{"formula": "BaPbZr2O6", "sg": "Pmm2", "case": "+1.5% uniaxial strain along [001]", "xc": "r²SCAN", "remark": "doubtful", "hole conductivity effective mass (directional harmonic mean) [mₑ]": 1.832}
{"formula": "ZnCd4MgTe6", "sg": "No. 8", "case": "(001) plane strained biaxially by +0.5%", "xc": "DFT-LDA", "hole conductivity effective mass (directional harmonic mean) [mₑ]": 0.172}
{"formula": "Sn2InNbO6", "sg": "Amm2", "xc": "AM05", "hole conductivity effective mass (directional harmonic mean) [mₑ]": 0.648}
{"formula": "CuNa2CsSe2", "sg": "No. 99", "xc": "GGA-PBEsol", "remark": "doubtful", "hole conductivity effective mass (directional harmonic mean) [mₑ]": 1.110}
{"formula": "In3Ga2AlN6", "sg": "Cm", "case": "+1% uniaxial strain along [001]", "xc": "DFT-LDA", "hole conductivity effective mass (directional harmonic mean) [mₑ]": 0.262}
{"formula": "TiSiO4", "sg": "P-421m", "xc": "DFT-LDA", "hole conductivity effective mass (directional harmonic mean) [mₑ]": 1.895}
{"formula": "ordered W0.75Mo0.25Se2", "sg": "No. 25", "case": "under an applied pressure of 3 GPa", "xc": "GFN1-xTB (tight binding)", "hole conductivity effective mass (directional harmonic mean) [mₑ]": 0.580}
{"formula": "SeO2", "sg": "No. 26", "case": "(001) plane strained biaxially by +1%", "xc": "PBE+D3(BJ)", "hole conductivity effective mass (directional harmonic mean) [mₑ]": 2.533, "strain energy E_s [meV/atom]": 0.537, "⟨σ_∥⟩ (tension positive) [GPa]": 0.678}
{"formula": "Al2GaYN4", "sg": "No. 156", "xc": "PW91", "hole conductivity effective mass (directional harmonic mean) [mₑ]": 0.883}
{"formula": "2H-WSe2", "sg": "No. 194", "case": "shear strain of +3% between the [1-100] and [0001] directions", "experiment": "WSe2 (1H monolayer, P63/mmc): hole mass = 0.42 m_e (monolayer, doped, scanning SET compressibility)", "xc": "GGA-PBEsol", "hole conductivity effective mass (directional harmonic mean) [mₑ]": 0.831}
{"formula": "Al2YbYO6", "sg": "No. 164", "case": "shear strain of +1.2% between the [1-100] and [0001] directions", "xc": "GGA-PBEsol", "remark": "4f levels left out", "hole conductivity effective mass (directional harmonic mean) [mₑ]": 1.127, "strain energy E_s [meV/atom]": 0.691, "stress in shear [GPa]": 1.614}
{"formula": "ordered Sn0.125Si0.875C", "sg": "No. 6", "case": "shear strain of +6.75% between the [010] and [001] directions", "xc": "GGA-PBEsol", "hole conductivity effective mass (directional harmonic mean) [mₑ]": 0.647}
{"formula": "Al4P3Sb", "sg": "Amm2", "xc": "GGA-PBE", "hole conductivity effective mass (directional harmonic mean) [mₑ]": 0.265}
{"formula": "Nb2O5", "sg": "No. 25", "case": "(010) plane strained biaxially by -1%", "xc": "GGA-PBEsol", "hole conductivity effective mass (directional harmonic mean) [mₑ]": 1.934, "strain energy E_s [meV/atom]": 3.995, "⟨σ_∥⟩ (tension positive) [GPa]": -4.880}
{"formula": "ordered AgI0.75Cl0.25", "sg": "No. 221", "xc": "GGA-PBE", "hole conductivity effective mass (directional harmonic mean) [mₑ]": 0.415, "polycrystalline shear modulus in the Voigt-Reuss-Hill approximation [GPa]": 10.14, "E_VRH [GPa]": 27.83, "C11 [GPa]": 52.78, "C12 [GPa]": 28.24}
{"formula": "orthorhombic In2Ba2O5", "xc": "GGA-PBEsol", "remark": "doubtful", "hole conductivity effective mass (directional harmonic mean) [mₑ]": 0.716}
{"formula": "CaLa2Te4", "sg": "I-42d", "xc": "r²SCAN", "remark": "doubtful", "hole conductivity effective mass (directional harmonic mean) [mₑ]": 0.449}
{"formula": "RuSbS", "sg": "P21/c", "case": "-0.75% uniaxial strain along [010]", "xc": "GGA-PBEsol", "hole conductivity effective mass (directional harmonic mean) [mₑ]": 0.592, "strain energy E_s [meV/atom]": 0.972, "σ (uniaxial, tension positive) [GPa]": -2.212}
{"formula": "YScAl2N4", "sg": "Pmm2", "case": "-2.25% biaxial strain in the (100) plane", "xc": "GGA-PBEsol", "hole conductivity effective mass (directional harmonic mean) [mₑ]": 0.460}
{"formula": "ordered Hf0.5Zr0.5S2", "case": "two-dimensional (2D) nanosheet, biaxial in-plane strain ε = +2%", "xc": "DFT-LDA", "hole conductivity effective mass (directional harmonic mean) [mₑ]": 0.239}
{"formula": "SnSi11", "sg": "No. 8", "xc": "GGA-PBE", "remark": "doubtful: the gap is so narrow that the bands may be inverted", "hole conductivity effective mass (directional harmonic mean) [mₑ]": 0.214}
{"formula": "Sn2CdO3", "sg": "No. 12", "case": "+2.4% [010] uniaxial strain, lateral dimensions fixed", "xc": "r²SCAN", "hole conductivity effective mass (directional harmonic mean) [mₑ]": 1.426, "strain energy E_s [meV/atom]": 5.182, "σ (uniaxial, tension positive) [GPa]": 3.828}
{"formula": "HfRbCsI6", "sg": "No. 216", "xc": "GGA-PBEsol", "remark": "doubtful", "hole conductivity effective mass (directional harmonic mean) [mₑ]": 0.777}
{"formula": "HfTi3S8", "sg": "P-4m2", "xc": "LAK", "hole conductivity effective mass (directional harmonic mean) [mₑ]": 0.352}